Calculated properties

Calculations on Hf2Be2PbTe2 (Cmmm, #65) with r2SCAN+rVV10 yield an incompressibility of 67 GPa.
Calculations on Cu2ZnMo2O8 (P21/c, #14) with DFT (r2SCAN) yield an incompressibility of 45 GPa.
Calculations on TaSiSb (P4/nmm, #129) with DFT (r2SCAN) yield an incompressibility of 147 GPa.
With DFT (r2SCAN), we obtain for magnesium hafnate (MgHfO3) (R-3, #148) an incompressibility of 161 GPa.
Calculations on Ca2Pd6B (Fm-3m, #225) with DFT (PBEsol) yield an incompressibility of 134 GPa.
Calculations on ZrNbO4 (C2/m) with DFT (r2SCAN) yield an incompressibility of 182 GPa.
With DFT (r2SCAN), we obtain for Pt3ZnSi5 (C2/c, #15) an incompressibility of 164 GPa.
With r2SCAN+rVV10, we obtain for HgSnF6 (R-3, #148) an incompressibility of 32 GPa.
Calculations on Li3Hf9Ni3Pd5PtAl3Sn6 (Cm, #8) with DFT (r2SCAN) yield an incompressibility of 133 GPa.
With DFT (r2SCAN), we obtain for RuIr3 (P63/mmc, #194) an incompressibility of 369 GPa. Experiment gives Ir0.75Ru0.25 (alloy, Fm-3m) a bulk modulus of 332 GPa (X-ray diffraction in a diamond anvil cell).
With DFT (r2SCAN), we obtain for Zr3TaC4 (C2/m, #12) an incompressibility of 257 GPa.
Calculations on Ni8IrAl8Si2 (R3m, #160) with DFT (r2SCAN) yield an incompressibility of 176 GPa.
Calculations on Ti8NbSi15O47N (P1) with DFT (r2SCAN) yield an incompressibility of 110 GPa.
Calculations on HfGe (I41/amd) with DFT (r2SCAN) yield an incompressibility of 137 GPa.
With DFT (LDA), we obtain for Ti4Ta2Sn3C4 (P-6m2, #187) an incompressibility of 172 GPa.
Calculations on Y23Ir20 (P-1, #2) with DFT (r2SCAN) yield an incompressibility of 122 GPa.
With DFT (r2SCAN), we obtain for MgBeSi2C3 (P63/mmc, #194) an incompressibility of 186 GPa.
With DFT (r2SCAN), we obtain for scandium monogermanide (ScGe) (P-62m, #189) an incompressibility of 83 GPa.
With r2SCAN+rVV10, we obtain for Sn31MoSe32 (Cm, #8) an incompressibility of 31 GPa.
With DFT (r2SCAN), we obtain for strontium indate (SrIn2O4) (Pnma, #62) an incompressibility of 147 GPa.
Calculations on Zn3BeSe4 (I-42m, #121) with r2SCAN+rVV10 yield an incompressibility of 71 GPa.
With DFT (r2SCAN), we obtain for NaBa3TaO6 (R-3c) an incompressibility of 93 GPa.
Calculations on beta-V2O(PO4) (I41/amd, #141) with DFT (r2SCAN) yield an incompressibility of 179 GPa.
With DFT (r2SCAN), we obtain for η-Ti4Ni2N an incompressibility of 195 GPa.
Calculations on Rh2Pd6ZnIn7 (Fd-3m, #227) with r2SCAN+rVV10 yield an incompressibility of 152 GPa.
Calculations on Ni10Zn8PbBi2 (I4/mmm, #139) with DFT (r2SCAN) yield an incompressibility of 86 GPa.
Calculations on ordered In0.25Al0.75Sb (Pmm2, #25) with r2SCAN+rVV10 yield an incompressibility of 54 GPa.
Calculations on Ba3Sc2Cr2As2O5 (I4/mmm, #139) with DFT (r2SCAN) yield an incompressibility of 85 GPa.
With DFT (r2SCAN), we obtain for Sc2VC2 (P-3m1) an incompressibility of 125 GPa.
Calculations on CaZr35 (P-6m2, #187) with DFT (r2SCAN) yield an incompressibility of 91 GPa.
With r2SCAN+U, we obtain for Mn3Si2O(PO4)6 (R-3c, #167) an incompressibility of 65 GPa.
Calculations on Cu3Sn4 (C2/m, #12) with DFT (r2SCAN) yield an incompressibility of 80 GPa.